Computed values

Rb2LiAlF6 (#164) (-3% biaxial strain parallel to (11-20)) was studied in HSE06 hybrid DFT, where its a equals 5.846 angstrom, its lattice parameter c equals 4.805 angstrom, its volumetric mass density equals 3.643 g/cc, its mean nearest-neighbour distance equals 2.045 angstrom, its minimum first-shell coordination distance d_min of Rb equals 2.928 angstrom and its maximum first-shell Rb–neighbour separation r_max equals 3.680 angstrom. Within DFT (PBEsol), CaIn2O4 (P21/m) is found to have a K0 of 101 GPa. Within DFT (PBEsol), ScGa (#63) (remark: doubtful: two programs disagree under PBEsol) is found to have a volume of 19.4 Å³ per atom. Measurements on it find a volume of 19.98 Å³/atom (diffraction). Within mTASK, HfRhP (#216) is found to have an electron effective mass of 0.30 mₑ. Ag2ZnSiO4 (#7) (uniaxial [001] strain of +1%, laterally clamped) was studied in SG4, where its elastic strain energy equals 0.401 meV/atom and its uniaxial stress (tension positive) equals 1.367 GPa. Pt2Mo-type MoNi2 (-3% biaxial strain parallel to (001)) was studied in HSE06 hybrid DFT (remark: without LO-TO splitting), where its highest Γ-point phonon frequency equals 290 cm-1. Within DFT (PBEsol), SnSb3 (#25) is found to have a N(E) within ~0.4 eV of EF of 0.511 states/eV per atom. Within SCAN, In2SbAs (P3m1) is found to have a volume of 31.5 Å³ per atom.